Computed values

Mo2Ga2C in P63/mmc, Li substituting for Ga, 1 in 16 by r2SCAN -> substitutional energy 1.02 eV
FeGa3Ge2La3 in P-62m, no. 189, (10-10) facet, 18.5 Å slab by PBEsol -> E_vac − E_F 3.02 eV
ordered W0.5Mo0.5 in P4/nmm, no. 129, (100) facet, 8.9 Å slab by r²SCAN+SOC -> surface energy σ 3.30 J m-2
SbU in Pm-3m, no. 221, (110) facet, 10.4 Å slab by HSE06 (remark: doubtful: it includes the strain energy of another functional's geometry) -> surface energy σ 0.37 J m-2
L12 TaCo3 in Pm-3m, Ca substituting for Ta, 1 in 8 by r²SCAN+rVV10 -> near-Fermi-level density of states (DOS, window half-width ≈ 0.4 eV) 0.923 states/eV per atom
Cu2Ga2MgSc in P-3m1, no. 164 by r2SCAN -> a 4.257 angstrom, c lattice constant 6.113 angstrom
BaCo2Ga5 in Immm, no. 71 by PET-OMat-S (machine-learned potential) (remark: without LO-TO splitting) -> highest optical phonon frequency at Γ 311 cm⁻¹
ordered Ba0.5Sr0.5Bi2S6 in C2/m, no. 12 by r2SCAN (remark: doubtful) -> hole effective mass (harmonic mean over directions) 2.440 mₑ
Co7P4 in P-6m2, no. 187, neutral Co-site vacancy (V_Co) (12-fold site), 33-atom simulation cell by LDA -> near-Fermi-level density of states (DOS, window half-width ≈ 0.4 eV) 0.817 states/eV per atom, net μ_spin per cell 0.011 μB, largest local magnetic moment (spin contribution) 0.004 μB
Ni2Pt2W in C2/m, no. 12, (110) facet, 9.5 Å slab by HSE06 -> calculated bandgap 0.00 eV
Sc2CoSiGe in C2/m, (010) surface, 5.9 Å film by r2SCAN -> surface energy σ 2.08 J m-2
LaRhSi in P2_13, no. 198, Ge substitutional on Si (Ge_Si), sublattice concentration 1/8 by PBEsol -> substitutional energy 0.29 eV
HfSeH2 in R-3m, sheet, 2 layers by r²SCAN+rVV10 -> hole effective mass (harmonic mean over directions) 0.462 mₑ
Bi4S2Sb2Se4Te3 in P-1, no. 2 by PET-OMat-S+D3(BJ) (machine-learned potential) -> average volume per atom 28.8 Å³/atom
La2Ni4AgGe3 in C222, Ga substituting for Ge (4-fold site), 1 in 9 by PBEsol -> near-Fermi-level density of states (DOS, window half-width ≈ 0.4 eV) 0.738 states/eV per atom
Ba3LaS4 in P2/c, no. 13, (010) facet, 8.7 Å slab by HSE06 -> E_vac − E_F 1.49 eV
C4MoTiZr2 in R3m, no. 160, P substitutional on C (P_C) (next to 3 Mo and 3 Zr), sublattice concentration 1/16 by HSE06 (remark: doubtful: the cell, or its vacuum, may be too small for this result) -> near-Fermi-level density of states (DOS, window half-width ≈ 0.4 eV) 0.143 states/eV per atom
LaCoGe3 in I4mm, Sn substituting for Ge (5-fold site), 1 in 15 by rev-vdW-DF2 -> near-Fermi-level density of states (DOS, window half-width ≈ 0.4 eV) 0.408 states/eV per atom
CuNiZr4 in P4/mcc, no. 124, (101) facet, 8.0 Å slab by PBEsol -> E_vac − E_F 3.64 eV
hexagonal diamond Si, Au substitutional (Au_Si), sublattice concentration 1/48 by r²SCANh -> net μ_spin per cell 1 μB, largest local magnetic moment (spin contribution) 0.079 μB
La2O6PbSn in R3, no. 146 by r2SCAN -> a 6.023 angstrom, c lattice constant 15.50 angstrom, crystallographic density D_x 7.158 g/cm³, average nearest-neighbour interatomic distance 2.184 angstrom, average distance from La to its 6 nearest neighbors 2.465 angstrom
CuGeTa in Pnma, no. 62, (001) facet, 14.7 Å slab by HSE06 -> calculated bandgap 0.00 eV
La4RhPtTe2 in P2/m, neutral La vacancy (next to 2 Pt, 1 Rh and 3 Te), 32-atom cell by r²SCAN+SOC -> near-Fermi-level density of states (DOS, window half-width ≈ 0.4 eV) 0.589 states/eV per atom
In2SbTi5 in I4/mmm, no. 139, (100) facet, 4.1 Å slab by r2SCAN -> near-Fermi-level density of states (DOS, window half-width ≈ 0.2 eV) 0.960 states/eV per atom
RhTa8 in I4/mmm, no. 139 by r²SCAN+SOC -> average volume per atom 17.4 Å³/atom
AuCo4Cu5Hf6 in Amm2, no. 38 by r2SCAN -> ΔE_f -0.22 eV/atom
Ge3RuSr in I4mm, no. 107, (100) facet, 11.1 Å slab by PBEsol -> calculated bandgap 0.00 eV
ordered Mg0.6Hg0.4Se in I-4m2, no. 119, P substitutional on Se (P_Se) (next to 4 Hg), sublattice concentration 1/25 by r2SCAN (remark: doubtful) -> substitutional energy 1.50 eV
Cs2NaTiBr6, (110) film, about 8 Å thick, with Cl for the outermost Br by PBEsol -> largest local magnetic moment (spin contribution) 0.814 μB
Ir2PdSn4 in R-3m, (10-11) surface, 10.8 Å film by HSE06 (remark: doubtful: it includes the strain energy of another functional's geometry) -> surface energy σ 1.02 J m-2
hexagonal BaBr2 by HSE06 -> average volume per atom 34.3 Å³/atom; vs observed: BaBr2 (Pnma): volume 33.90 Å³/atom (diffraction)
Pd2Si in Fm-3m, no. 225, (311) facet, 11.9 Å slab by HSE06 -> calculated bandgap 0.00 eV; vs observed: bulk Pd2Si (P-62m): band gap 0 eV (a metal, no gap)